Calculated properties

Task: estimate the PBEsol result for Cl$_{3}$H$_{4}$PPb (space group R3, #146) (remark: doubtful).
Answer: mean electronic relative permittivity 4.359 and long-wavelength refractive index (mean over directions) 2.088

Q: What does MACE-MPA-0 (machine-learned potential) give for CaPdSn (space group P21/c) (remark: without LO-TO splitting)?
A: The top optical phonon is 187 cm-1.

Task: estimate the GFN1-xTB (tight binding) result for AlAs$_{2}$In$_{5}$P$_{4}$ (space group P3m1, #156) (ε$_{biax}$ = +2% in the (11$\bar{2}$0) plane).
Answer: volume 26 Å³/atom

Q: What does r²SCAN give for PSi$_{2}$Te$_{3}$Y$_{6}$ (space group C2/m, #12) (biaxially strained by +3% in the (001) plane, cell otherwise fixed)?
A: The mean distance to the nearest neighbour is 2.976 Å, the shortest distance from Si to its first shell of neighbours is 2.889 Å and the longest distance from Si to its first shell of neighbours is 2.954 Å.

Q: What does HISS give for PuOI (space group P4/nmm)?
A: The largest spin moment on one atom is 4.434 μB.

Q: What does EAM (force field) give for Ta8Mo (space group I4/mmm)?
A: The shear modulus (Hill average) is 71.01 GPa, the Young's modulus (Hill average) is 190.3 GPa, the elastic constant C11 is 269.4 GPa, the elastic constant C12 is 162.6 GPa, the elastic constant C13 is 163.0 GPa and the elastic constant C33 is 263.9 GPa.

Task: estimate the SevenNet-l3i5 (machine-learned potential) result for Cd4Pd2GaAl (space group P-6m2) (+1.2% biaxial strain in the (0001) plane).
Answer: volume 19 Å³/atom

Q: What does HSE06+D3(BJ) give for Pt$_{2}$SnTe$_{10}$V$_{2}$ (space group Cm, #8)?
A: The net moment is 0.2 μB/atom.

Task: estimate the r²SCAN result for Al$_{4}$Co$_{5}$Mn (space group P4/mmm, #123) (under 5 GPa pressure).
Answer: density of states within about 0.2 eV of the Fermi level 0.328 states/eV per atom, spin polarisation near the Fermi level 50.37 % and largest spin moment on one atom 3.035 μB

Q: What does v2-sregTM give for NbSbTi$_{2}$ (space group Ama2, #40)?
A: The density of states within about 0.2 eV of the Fermi level is 1.395 states/eV per atom.

Task: estimate the PBEsol result for Mg$_{3}$Rh$_{4}$Ti (space group P4/mmm, #123) (remark: without LO-TO splitting).
Answer: top optical phonon 347 cm-1

Task: estimate the r2SCAN+D3(BJ) result for AsGa$_{3}$N$_{5}$Sb$_{3}$ (space group P3m1, #156) (under 2 GPa pressure).
Answer: change in volume -4.632 %

Task: estimate the PBEsol+DMFT result for epsilon-cobalt (space group P4$_{1}$32, #213) (ε$_{biax}$ = -3.6% in the (001) plane).
Answer: largest lasting moment of a d shell in the paramagnet 0.740 μB, largest instantaneous moment of a d shell 1.603 μB and mass enhancement of the quasiparticles 2.044

Q: What does MACE-MPA-0 (machine-learned potential) give for NaVCoP2 (space group I-4m2) (remark: without LO-TO splitting)?
A: The top optical phonon is 318 cm-1.

Q: What does r²SCAN give for LuO$_{8}$ScTa$_{2}$ (space group P2, #3) (remark: doubtful)?
A: The hole mass (harmonic mean over directions) is 2.174 m_e.

Task: estimate the HSE06 result for Al$_{5}$PSb$_{4}$ (space group I$\bar{4}$, #82) (under 1.5 GPa pressure).
Answer: volume 27 Å³/atom

Task: estimate the GAM result for CdHg$_{6}$PbSe$_{8}$ (space group Pm, #6) (remark: doubtful: it includes the strain energy of another functional's geometry).
Answer: energy of formation -0.1 eV/atom

Q: What does PBEsol give for M'-type lutetium tantalate (ε$_{biax}$ = +1% in the (100) plane)?
A: The mean electron mass is 1.88 m_e.

Task: estimate the HSE06 result for Ag$_{3}$Pt$_{5}$ (space group Amm2, #38) (ε$_{biax}$ = -0.5% in the (001) plane).
Answer: theoretical band gap 0.0 eV

Task: estimate the PBEsol result for FeRh4AuGa2 (space group P4/mmm) (-1.5% biaxial strain in the (001) plane).
Answer: density of states within about 0.2 eV of the Fermi level 0.671 states/eV per atom, spin polarisation near the Fermi level 10.99 %, largest spin moment on one atom 3.014 μB, magnetocrystalline anisotropy (positive for an easy axis) 0.115 meV/atom, magnetocrystalline anisotropy per volume (positive for an easy axis) 1.343 MJ/m³ and orbital moment of the most magnetic element 0.067 μB

Q: What does rVV10 give for NbMo3SSe7 (space group P3m1)?
A: The volume is 21 Å³/atom.

Q: What does EAM (force field) give for Au$_{5}$Co (space group P4/mmm, #123)?
A: The elastic constant C44 is 49.24 GPa, the Poisson's ratio (Hill average) is 0.408, the longitudinal speed of sound in a polycrystal is 3.463 km/s, the transverse speed of sound in a polycrystal is 1.367 km/s and the elastic Debye temperature is 183.0 K.

Task: estimate the r2SCAN+D3(BJ) result for CClP (space group I4mm) (at 1.5 GPa).
Answer: volume 26 Å³/atom

Q: What does r2SCAN+D3(BJ)-ATM give for MoN$_{4}$Na$_{2}$Si (space group I$\bar{4}$, #82) (remark: doubtful)?
A: The hole mass (harmonic mean over directions) is 1.627 m_e.

Task: estimate the HSE06 result for BeCd$_{5}$Te$_{6}$ (space group P3m1, #156).
Answer: theoretical band gap 1.7 eV

Task: estimate the B1WC result for Cs$_{2}$PbTe$_{2}$ (space group Ibam, #72).
Answer: theoretical smallest direct gap 2.307 eV

Task: estimate the r²SCAN result for titanium(III) oxyfluoride (space group P4$_{1}$2$_{1}$2, #92) (in the VOF lattice).
Answer: largest spin moment on one atom 0.723 μB

Q: What does r²SCAN give for hcp niobium (space group P6$_{3}$/mmc, #194)?
A: The volume is 19 Å³/atom.
Measurements on Nb (Im-3m) find a volume of 17.98 Å³/atom (diffraction).

Q: What does PET-OMat-S+D3(BJ) (machine-learned potential) give for Ag$_{3}$CuTe$_{8}$Tl$_{4}$ (space group P$\bar{4}$, #81)?
A: The volume is 34 Å³/atom.

Task: estimate the r²SCAN result for Ba$_{3}$NbO$_{9}$SrTa (space group P3m1, #156) (ε$_{biax}$ = +3% in the (0001) plane).
Answer: theoretical band gap 3.3 eV

Task: estimate the HSE06 result for N-niobium pentoxide (space group C2/m, #12) (ε$_{biax}$ = +1% in the (001) plane) (remark: doubtful: the result may have an error that comes from the set-up or the analysis).
Answer: longest distance from O to its first shell of neighbours 2.024 Å

Task: estimate the r²SCAN result for CuGa$_{2}$In$_{2}$O$_{8}$Zn (space group Pm, #6) (-1% strain applied along the [010] axis).
Answer: largest spin moment on one atom 0.683 μB, energy relative to the unstrained cell 0.378 meV/atom and uniaxial stress, positive in tension -1.139 GPa